First-principles data

| crystal | space group | case | method | remark | result | expt. |
|---|---|---|---|---|---|---|
| Ge1 O8 Zr3 | I-42m | Te substitutional on Ge, 1 out of 4 | r2SCAN | - | calculated widest gap in the density of states around EF 2.764 eV; calculated E_LUMO − E_HOMO 2.764 eV | - |
| Ge1 Si2 Sn1 | P1 | - | HSE06 | - | calculated widest gap in the density of states around EF 0.340 eV; calculated E_LUMO − E_HOMO 0.340 eV | - |
| Ga1 S1 | R-3m | vanadium substitutional on S, V doping level: 12.5% | B1WC | doubtful: the moment doesn't fit the electron count, so bands are partly filled on this k-mesh | calculated widest gap in the density of states around EF 0.249 eV; calculated E_LUMO − E_HOMO 0.000 eV; total spin magnetic moment of the cell 3.5 μB; largest local magnetic moment (spin contribution) 2.699 μB | Ga1 S1 (3-layer polytype, R-3m): band gap = 2.55 eV (film, room-temperature photoluminescence) |
| C1 N4 Si2 | Aea2 | Ge substitutional on C, 1 out of 4 | HISS+SOC | - | calculated widest gap in the density of states around EF 4.968 eV; calculated E_LUMO − E_HOMO 4.968 eV | - |
| B1 Mg2 N3 Zn1 | P6_3/mmc | - | RS-DDH | - | calculated widest gap in the density of states around EF 2.621 eV; calculated E_LUMO − E_HOMO 2.621 eV | - |
| Pb4SSe2Te | Cmmm | - | HSE06 | - | calculated widest gap in the density of states around EF 0.710 eV; calculated E_LUMO − E_HOMO 0.710 eV | - |
| MgCu2SiS4 | Pmn21 | Cl substituting for S (site 2 of 3), 1 in 16 | PBEsol | doubtful | calculated widest gap in the density of states around EF 0.566 eV | undoped MgCu2SiS4 (Pmn21): optical gap = 3.2 eV (at an unstated temperature, by diffuse reflectance) |
| Ba1 O24 Sr7 Ti8 | Pm-3m | neutral O vacancy defect (site 2 of 2), 40-atom simulation cell | PBEsol | doubtful: the cells may be in different spin or electronic states, so their differences needn't come from the stated change | calculated widest gap in the density of states around EF 2.049 eV | - |
| Ag1 In1 S1 Se1 | I2_12_12_1 | Ge substitutional on In, 1 out of 8 | HSE06 | - | calculated widest gap in the density of states around EF 0.813 eV; calculated E_LUMO − E_HOMO 0.000 eV | - |
| Cd2 Mg2 Se3 Te1 | Cm | neutral Cd on the Mg site (site 1 of 2), 32-atom simulation cell | HSE06 | - | calculated widest gap in the density of states around EF 1.855 eV; calculated E_LUMO − E_HOMO 1.855 eV | - |
| CdSiP2 | I-42d | Ge substituting for Si, 1 in 8 | HSE06 | - | calculated widest gap in the density of states around EF 2.003 eV; calculated E_LUMO − E_HOMO 2.003 eV | undoped CdSiP2 (I-42d): band gap = 2.2 eV |
| Mg1 O1 | Ibam | - | HSE06 | - | calculated widest gap in the density of states around EF 4.826 eV; calculated E_LUMO − E_HOMO 4.826 eV | Mg1 O1 (rock salt, Fm-3m): band gap = 7.7 eV |
| Hf1 S4 Se4 Sn3 | P3m1 | neutral Sn vacancy defect (site 1 of 3), 36-atom simulation cell | revPBE0 | - | calculated widest gap in the density of states around EF 2.188 eV; calculated E_LUMO − E_HOMO 2.188 eV | - |
| S3 Se2 Te1 Zn6 | P3m1 | Cu substitutional on Zn (site 4 of 6), 1 out of 18 | DD-r2SCANH | - | calculated widest gap in the density of states around EF 1.391 eV; calculated E_LUMO − E_HOMO 0.000 eV | - |
| Al3 Ga3 In2 Sb8 | P1 | neutral O interstitial, 32-atom simulation cell | r2SCAN0+SOC | - | calculated widest gap in the density of states around EF 1.393 eV; calculated E_LUMO − E_HOMO 1.393 eV | - |
| F1 Pt1 S4 | P-1 | O substitutional on F, 1 out of 4 | DD-r2SCANH | doubtful: a missing or small moment may come from starting with too little spin, or none | calculated widest gap in the density of states around EF 0.725 eV; calculated E_LUMO − E_HOMO 0.000 eV; total spin magnetic moment of the cell 0.000 μB; largest local magnetic moment (spin contribution) 0.000 μB | - |
| Cr1 Mg1 O4 | C2/m | - | SCAN | - | calculated widest gap in the density of states around EF 2.707 eV; calculated E_LUMO − E_HOMO 2.707 eV | - |
| As1 Sb1 Sn1 Sr2 | P-1 | neutral Sb vacancy defect, 30-atom simulation cell | HSE06 | - | calculated widest gap in the density of states around EF 0.319 eV; calculated E_LUMO − E_HOMO 0.000 eV | - |
| α-NiMoO4 | - | Ta substitutional on Mo (site 1 of 2), 1 out of 4 | HSE06 | - | calculated widest gap in the density of states around EF 2.943 eV; calculated E_LUMO − E_HOMO 0.000 eV; total spin magnetic moment of the cell 7 μB; largest local magnetic moment (spin contribution) 1.706 μB | undoped NiMoO4 (C2/m): band gap = 2.2 eV |
| Ag3 Nb1 S2 Se2 | Cmm2 | Sb substitutional on Nb, 1 out of 4 | DD-r2SCANH | - | calculated widest gap in the density of states around EF 2.606 eV; calculated E_LUMO − E_HOMO 2.606 eV | - |
| Bi1 K1 Li6 O6 | R-3m | neutral O vacancy defect, 28-atom simulation cell | HSE06 | - | calculated widest gap in the density of states around EF 1.948 eV; calculated E_LUMO − E_HOMO 1.948 eV | - |
| Bi1 Br6 K1 Na2 | R3 | - | LDA | - | calculated widest gap in the density of states around EF 3.442 eV; calculated E_LUMO − E_HOMO 3.442 eV | - |
| Al5 B2 N7 | R3m | Si substitutional on B (site 2 of 2), Si doping level: 12.5% | HLE17 | - | calculated widest gap in the density of states around EF 3.183 eV; calculated E_LUMO − E_HOMO 0.000 eV | - |
| O11 Sn4 Sr4 | Pm | Si substitutional on Sn (5-fold site), 1 out of 8 | PBEsol | - | calculated widest gap in the density of states around EF 1.177 eV; calculated E_LUMO − E_HOMO 1.177 eV | - |